Computed values

Calculations on AuCo<sub>4</sub>Al<sub>5</sub> intermetallic in Cm, No. 8 with EAM (force field) (remark: doubtful: it relaxed to a cell whose proportions differ from the given one's by over 8%) yield an average volume per atom of 15.4 Å^3/atom.

With PET-OMAD-S (machine-learned potential), we obtain for AuCu2 in P-3m1 an average volume per atom of 13.6 Å^3/atom.

Calculations on the zinc oxide ZnO in F-43m, No. 216 with rigid-ion Morse (force field) yield an average volume per atom of 11.7 Å^3/atom. When ZnO (P63mc) is measured, the volume is 11.90 Å³/atom (293 K, diffraction).

Calculations on LaPbAlSnO6 in F-43m with DFT-PBE yield an average volume per atom of 12.5 Å^3/atom.

Calculations on iodargyrite (AgI) with DFT-PBE yield an average volume per atom of 36.1 Å^3/atom. As measured, it has a volume of 34.03 Å³/atom (diffraction).

With DFT-PBEsol, we obtain for antiperovskite Co<sub>3</sub>GaN an average volume per atom of 10.1 Å^3/atom.

With PET-OMat-S (machine-learned potential), we obtain for the magnesium zinc oxide MgZn<sub>2</sub>O<sub>3</sub> in Cm, No. 8 an average volume per atom of 12.3 Å^3/atom.

With DFT-PBE, we obtain for the tantalum cobalt boride Ta<sub>3</sub>Co<sub>5</sub>B<sub>2</sub> in P4/mbm, No. 127 an average volume per atom of 11.5 Å^3/atom.

With DFT-r2SCAN, we obtain for La<sub>2</sub>Ti<sub>2</sub>O<sub>7</sub> pyrochlore (+1% biaxial strain in the (001) plane) an average volume per atom of 13.0 Å^3/atom. Experiment gives unstrained La2Ti2O7 (P21) a volume of 12.65 Å³/atom (diffraction).

Calculations on SrPbZr2O6 in Pmm2 with MACE-MPA-0 (machine-learned potential) yield an average volume per atom of 15.1 Å^3/atom.

Calculations on the praseodymium cadmium titanium oxide Pr<sub>2</sub>CdTiO<sub>6</sub> in Fm-3m, No. 225 with DFT-PBEsol yield an average volume per atom of 12.9 Å^3/atom.

With DFT-PBE, we obtain for AuCu<sub>2</sub>Sn intermetallic in Ama2, No. 40 an average volume per atom of 16.8 Å^3/atom.

Calculations on the lithium palladium cobalt fluoride LiPdCoF<sub>6</sub> in P4<sub>2</sub>nm, No. 102 with PBE+U yield an average volume per atom of 11.9 Å^3/atom.

Calculations on Fe3AlO6 in R3 (-0.8% uniaxial strain along [0001]) with DFT-PBE yield an average volume per atom of 9.8 Å^3/atom.

Calculations on Cu<sub>2</sub>PbGeS<sub>4</sub> in I-4, No. 82 with PET-MAD-S 1.6 (machine-learned potential) yield an average volume per atom of 21.7 Å^3/atom.

With CHGNet 0.3.0+D3(BJ) (machine-learned potential), we obtain for Ga6AlInP8 in Pm (+0.8% uniaxial strain along [010]) an average volume per atom of 20.7 Å^3/atom.

Calculations on ordered In<sub>0.5</sub>Ga<sub>0.5</sub>Sb<sub>0.5</sub>As<sub>0.5</sub> in R3m, No. 160 with SevenNet-0 (machine-learned potential) yield an average volume per atom of 29.8 Å^3/atom.

Calculations on SiSn in C2/c with RPBE yield an average volume per atom of 28.3 Å^3/atom.

With Stillinger-Weber (force field), we obtain for ordered ZnSe<sub>0.8</sub>Te<sub>0.2</sub> in I-4m2, No. 119 (+2% biaxial strain in the (100) plane) an average volume per atom of 24.6 Å^3/atom.

With SevenNet-0 (machine-learned potential), we obtain for the strontium zirconium niobium oxide Sr<sub>2</sub>ZrNbO<sub>6</sub> in P4/mmm, No. 123 an average volume per atom of 14.3 Å^3/atom.

Calculations on ordered In<sub>0.5</sub>Ga<sub>0.5</sub>P in R3m, No. 160 with CHGNet 0.3.0+D3(BJ) (machine-learned potential) yield an average volume per atom of 22.4 Å^3/atom.

Calculations on HfZrTi2Ge4Si4 in C222 (+0.75% uniaxial strain along [010]) with DFT-PBEsol yield an average volume per atom of 15.8 Å^3/atom.

Calculations on the cesium tin bromide Cs<sub>2</sub>SnBr<sub>6</sub> in Fm-3m, No. 225 with DFT (LDA) yield an average volume per atom of 31.0 Å^3/atom.

Calculations on FeBNP in P-6m2, No. 187 with DFT (LDA) (remark: not the ground state) yield an average volume per atom of 10.8 Å^3/atom.